DFT results

Compound	Space group	System	expt.	Theory	Remark	Ionization energy [eV]
monoclinic Ga2S3	Cc	(010) surface, 12.6 Å film	-	PBE0@PBE	-	7.52
GaAlNP	P3m1	(11-20) surface, 7.0 Å film	-	r2SCAN meta-GGA	-	5.46
GaInSSe	P3m1, no. 156	atomically thin sheet, 1-layer-thick film	-	r²SCAN+D3(BJ)	doubtful	6.06
Pb2MgCa2Sr (100)	Pmn21, no. 31	slab thickness = 7.6 Å	-	DFT (PBE)	-	3.43
CdGePAs (11-20)	R3m, no. 160	slab thickness = 8.1 Å	-	r2SCAN meta-GGA	-	5.02
alpha-SnO	P4/nmm	sheet, 1 layer	SnO (P4/nmm): ionisation energy = 4.65 eV (film, p-type, measured in air, photoelectron spectroscopy in air)	revPBE+D3(BJ)	-	5.32
ilmenite-type TaLiO3 (11-20)	R-3, no. 148	slab thickness = 7.9 Å	-	AM05	-	6.88
2H-SiC (11-20)	-	12.3-Å-thick slab passivated with hydrogen	-	DFT-LDA	-	5.18
α-quartz GeO2 (0001)	P3121, no. 152	slab thickness = 7.5 Å	-	DFT-LDA	-	8.47
SnZnI4Br2	-	atomically thin sheet	-	HSE06@PBE	-	6.94
Al2GaPAs2 (010)	Imm2, no. 44	slab thickness = 18.0 Å	-	HSE06@PBE	-	5.67
In3NPAs	P3m1	(11-20) surface, 8.0 Å film	-	DFT (PBE)	-	5.16
CdPbSeTe (11-20)	R3m, no. 160	slab thickness = 6.4 Å	-	rev-vdW-DF2	-	5.00
beta-GaAlO3 (100)	-	slab thickness = 5.9 Å	-	DFT (PBE)	-	7.15
CdHgTe2	P3m1	(11-20) surface, 4.6 Å film	-	DFT (PBEsol)	-	5.36
MgO (100)	P42/mnm, no. 136	slab thickness = 11.1 Å	MgO (rock-salt, Fm-3m): ionisation energy = 6.7 eV ((100) face)	AM05	-	5.19
NaCl-type BaSe (001)	-	slab thickness = 16.4 Å	BaSe (cubic, Fm-3m): ionisation energy = 4.7 eV (298 K, photoelectric threshold)	DFT (PBEsol)	-	4.27
SnMg2Br6	-	neutral Mg-site vacancy in a sheet, 27-site supercell	-	PBE0@PBE	-	7.33
HfSnO4	Cmmm	(010) surface, 13.8 Å film	-	HSE06@PBE	-	8.72
GeSiO4 (001)	P21/c, no. 14	slab thickness = 4.7 Å	-	DFT-LDA	-	8.42
Ga3In2Sb5 (100)	Imm2, no. 44	slab thickness = 6.7 Å	-	WC	-	4.59
MgSnI6	-	sheet	-	DFT (PBE)	-	6.42
orthorhombic InLiSe2 (010)	-	slab thickness = 8.4 Å	-	PBEsol+D3(BJ)	-	6.02
H2CdO2	-	atomically thin sheet	-	RPBE	-	4.04
Ga3Al2AsSb4	Imm2	(100) surface, 8.6 Å film	-	HSE06 hybrid DFT	-	5.11
Hg5SeTe4	Cm	(010) surface, 9.1 Å film	-	DFT (PBEsol)	-	4.98
SnGeO4 (010)	P21/c, no. 14	slab thickness = 9.4 Å	-	HSE06@PBE	-	9.38
AlScYN3 (11-20)	P3m1, no. 156	slab thickness = 9.6 Å	-	DFT (PBE)	-	3.19
SnSSe	-	sheet	-	DFT (PBEsol)	doubtful	6.00
Ga2TeS	-	atomically thin sheet	-	DFT (PBEsol)	doubtful	4.78
Ge3Si (11-20)	P3m1, no. 156	6.0-Å-thick slab passivated with hydrogen	-	DFT (PBE)	-	5.05
Cu2SnS3	Cc	(010) surface, 17.2 Å film	Cu2SnS3 (Cc): ionisation energy = 5.18 eV (powder, photoemission yield spectroscopy)	HSE06 hybrid DFT	-	5.62